Computed values

HSE06 hybrid DFT predicts that orthorhombic terbium niobate (No. 63) (remark: 4f levels left out) has a calculated energy gap of 6.0 eV.

HSE06 hybrid DFT predicts that monoclinic BeB$_5$Se (No. 12) has a calculated energy gap of 0.0 eV.

r2SCAN+rVV10 fit to orders predicts that CsVH3 (P63/mmc) (transition: Néel) has a θ$_{CW}$ (fit to energies of magnetic configurations) of -1569 K, a spin-wave bandwidth (total-energy mapping method) of 248 meV and a magnon velocity v$_m$ by energy-mapping analysis of 92.7 km/s.

r2SCAN+U gives SrNiSi2O6 (I4/m) a total magnetic moment per atom of 0.0 Bohr magnetons per atom.

DFT (PBE) gives rhombohedral RbIrSe$_2$ (No. 166) a total magnetic moment per atom of 0.0 Bohr magnetons per atom.

r2SCANh gives orthorhombic LaAgO$_2$ (No. 58) an enthalpy of formation of -2.3 eV per atom.

r2SCAN+U gives cubic K$_2$UTcO$_6$ (No. 225) an atomic volume of 14 A^3/atom.

As measured, YPtSb (F-43m) has a band gap of 0.16 eV (high-temperature resistivity). HSE06 hybrid DFT gives cubic yttrium platinum antimonide (No. 216) a calculated energy gap of 0.8 eV.

the learned potential PET-MAD (on structures that it relaxed and DFT didn't) predicts that Sr2AlSbO6 (Fm-3m) (ion: H, by: interstitial) has a ML-potential diffusion barrier for interstitial H of 0.60 eV and a MLFF-predicted migration energy E$_m$ for 3D diffusion of H_i of 0.60 eV.

r2SCAN meta-GGA predicts that orthorhombic Ca$_2$Rh$_6$B$_3$ (No. 25) has an atomic volume of 14 A^3/atom.

r2SCAN meta-GGA predicts that hexagonal Zr$_5$BeSn$_3$ (No. 193) has a total magnetic moment per atom of 0.0 Bohr magnetons per atom.

a learned potential, on a structure that the potential relaxed and DFT didn't predicts that tetragonal Ca$_3$MnS$_4$ (No. 129) has a volume after relaxation with a machine-learning interatomic potential instead of DFT of 23.04 A^3/atom, a ΔE$_f$ with both energy and relaxation from an ML potential instead of DFT of -2.028 eV per atom and a MLIP energy above competing phases (MLIP-relaxed structure, no DFT relaxation) of 107 meV atom⁻¹.